Crystal, Space group, Method, Remark, top zone-centre optical mode [cm^-1], experimental value
In1 Ta8, I4/mmm, MACE-MPA-0 (machine-learned potential), without LO-TO splitting, 148, -
magnesium metagermanate, Pbca, CAM-B3LYP, without LO-TO splitting, 939, "highest zone-centre phonon 903 cm⁻¹ (powder, micro-Raman spectroscopy)"
Sc2Pd9Ga, P4/mmm, MACE-MPA-0 (machine-learned potential), without LO-TO splitting, 210, -
Hg8 Se1 Te7, Fmm2, MACE-MPA-0 (machine-learned potential), without LO-TO splitting, 138, -
Co5 Rh4, I4/mmm, PET-OMat-S (machine-learned potential), without LO-TO splitting, 245, -
Ag1 Cu4 Ni2, Imm2, PET-OMat-S (machine-learned potential), without LO-TO splitting, 254, -
Cu2 Ge1 Hg1 S2 Te2, C2, PET-OMat-S (machine-learned potential), without LO-TO splitting, 311, -
Cr1 Ta3 Zr2, R3̄m, PET-OMat-S (machine-learned potential), without LO-TO splitting, 248, -